Calculated properties

When Cs$_{2}$SnI$_{6}$ double perovskite ((110)-plane biaxial strain: -1%) is calculated with GGA-PBE, the volume per atom is 47.9 Å³/atom. Measurements on unstrained Cs2SnI6 (Fm-3m) find a volume of 43.67 Å³/atom (293 K, diffraction).